Calculated properties

| Crystal | Symmetry | System | Method | Remark | Result | observed |
|---|---|---|---|---|---|---|
| Sr2ScNbO6 | P4/mmm | - | TPSS | doubtful | orientationally averaged effective hole mass (harmonic average) 1.423 m_e | - |
| Cr₂Se₃ | R3̄ | +0.75% strain applied along the [0001] axis | LDA | - | net spin moment 0.00 μ_B/atom | - |
| RuNiGeSi | P21/m | +4.5% biaxial strain in the (010) plane | r2SCAN+rVV10 | - | calculated Eg 0.00 eV | - |
| Sn2Ge5Si | I-42m | +2% biaxial strain in the (001) plane, other dimensions held | PBEsol | - | average nearest-neighbor distance ⟨dNN⟩ 2.525 Å; shortest center-to-vertex distance in the Si coordination polyhedron 2.475 Å; longest Si–X distance (X = first-shell neighbor) 2.475 Å | - |
| Bi₂Sb₂Se₃Te₃ | Pm | -1.5% equibiaxial strain in (001), other strain components zero | PBE+D3(BJ) | doubtful: the gap is so narrow that the bands may be crossed or inverted | calculated Eg 0.09 eV | - |
| Fe₂Co₃PtNi₆ | Pm | biaxial ε∥ = -2%, (010) plane | EAM (force field) | - | volume per atom 11.0 Å3/atom | - |
| FeSb | P6₃/mmc | - | LDA | - | net spin moment 0.51 μ_B/atom | - |
| Ga₃AlN₃P | P3m1 | biaxial ε∥ = -0.75%, (0001) plane | PBE | - | lattice strain perpendicular to the (0001) planes 0.344 % | - |
| YNi₄Al₈ | I4/mmm | - | PET-OMat-S (machine-learned potential) | - | bulk modulus K 118 GPa | - |
| InGa₂AlO₆ | R3 | - | MACE-MPA-0 (machine-learned potential) | - | elastic stiffness constant C44 74.02 GPa; polycrystalline Poisson's ratio ν (Hill average) 0.302; longitudinal sound speed in the polycrystalline material 6.984 km/s; transverse elastic wave velocity in the polycrystal 3.718 km/s; elastic-constant Debye temperature TD 567.5 K | - |
| CdHgZn₂Se₄ | P3m1 | biaxial ε∥ = +1%, (0001) plane | PBE0 | - | calculated Eg 1.55 eV | - |
| wurtzite BP | - | - | PBEsol | - | polycrystalline shear modulus in the Voigt-Reuss-Hill approximation 164.1 GPa; Hill Young's modulus EH 372.2 GPa; elastic stiffness constant C11 413.1 GPa; elastic stiffness constant C12 62.97 GPa; elastic stiffness constant C13 27.69 GPa | BP (F-43m): shear modulus = 136 GPa, Young's modulus = 362 GPa (polycrystal, nanoindentation) |
| ZnSnO3 | C2/m | +1.5% shear strain between [100] and [010] | PBE | - | calculated Eg 0.63 eV | unstrained ZnSnO3 (R-3): band gap = 3.7 eV (powder, optical absorption) |
| calcite-type InBO₃ | - | - | r2SCAN | - | calculated Eg 3.57 eV | band gap = 5.3 eV (calcite type, powder) |
| quartz-type BAsO₄ | - | - | HSE06@PBE | - | calculated minimum direct band gap 6.565 eV | - |
| Mg₄TiSiO₈ | P3m1 | - | SevenNet-l3i5 (machine-learned potential) | - | elastic stiffness constant C44 48.44 GPa; polycrystalline Poisson's ratio ν (Hill average) 0.298; longitudinal sound speed in the polycrystalline material 7.293 km/s; transverse elastic wave velocity in the polycrystal 3.910 km/s; elastic-constant Debye temperature TD 580.9 K | - |